{"compound": "Ba2BiTaO6", "space_group": "R-3, #148", "system": "gap: HSE06, wavelength: 589, thickness: 500", "method": "HSE06, changed by as much as spin-orbit coupling changes PBE's", "calculated band-gap energy (incl. SOC) [eV]": 3.05, "experimental value": "Ba2BiTaO6 (R-3): band gap = 3.2 eV (film, 40 nm, optical absorption)"}
{"compound": "RbNaPb2O3", "space_group": "R32", "system": "temperature: 300, carriers: holes, doping: 19", "method": "derived from HSE06 and from r2SCAN's bands with HSE06's correction to the gap (with spin-orbit coupling)", "calculated band-gap energy (incl. SOC) [eV]": 2.56}